Simulation summary

| Crystal | Space group | System | Theory | Remark | Result | expt. |
|---|---|---|---|---|---|---|
| GeSi5N8 | I-4 | B substituting for Si (site 1 of 2), 1 in 10 | PBEsol | - | computed widest gap near the Fermi level 3.492 eV; computed gap between filled and empty levels 0.000 eV | - |
| rhombohedral BiNaSe2 | R3m | - | PBEsol | - | lattice constant a 4.912 Å; lattice constant c 19.18 Å; density 4.847 g/cm³; mean distance to the nearest neighbour 2.730 Å; shortest distance between two atoms 2.592 Å | BiNaSe2 (NaCl type, disordered cations, Fm-3m): density = 6.4 g/cm³ (powder, pycnometer) |
| Hf3ZrO8 | Pmm2 | neutral Hf vacancy (site 1 of 2), 24-atom cell | PBEsol | - | mean outward shift of the defect site's first shell of neighbours 0.134 Å; largest shift of a host atom 0.175 Å | - |
| rhombohedral Cr2S3 | R-3 | - | PBEsol | - | lattice constant a 5.788 Å; lattice constant c 16.26 Å | a = 5.94, c = 16.67 Å |
| tetragonal Al2GaGeMn2 | P4mm | neutral gallium-site vacancy, 24-atom cell, from the pure elements | LDA | doubtful: it includes the strain energy of another functional's geometry | formation energy 2.74 eV | - |
| wurtzite InSb | - | (11-20) facet, 4.6 Å film | PBEsol | - | electron affinity 3.70 eV | InSb (F-43m): electron affinity = 4.59 eV (300 K) |
| thortveitite-type In2Ge2O7 | C2/m | (110) surface, 10.6 Å film | optB86b-vdW | doubtful: it includes the strain energy of another functional's geometry | surface energy 1.04 J/m² | - |
| trigonal BiO6SbSr | P312 | (11-20) facet, 10.9 Å film | PBE+D3(BJ) | - | ionization energy 6.97 eV | - |
| trigonal CNbTa | P3m1 | (11-20) facet, 4.7 Å film | r²SCAN | - | work function 3.50 eV | - |
| orthorhombic Co3Fe2Ni3 | Pmmm | - | PBE | - | lattice constant a 3.521 Å; lattice constant b 3.541 Å; lattice constant c 7.121 Å | - |
| VSnSe4 | P2/m | sheet, 2 layers | vdW-DF-cx | - | work function 5.51 eV | - |
| InAlSbBi | R3m | (11-20) surface, 6.9 Å film | SCAN | - | electron affinity 4.57 eV | - |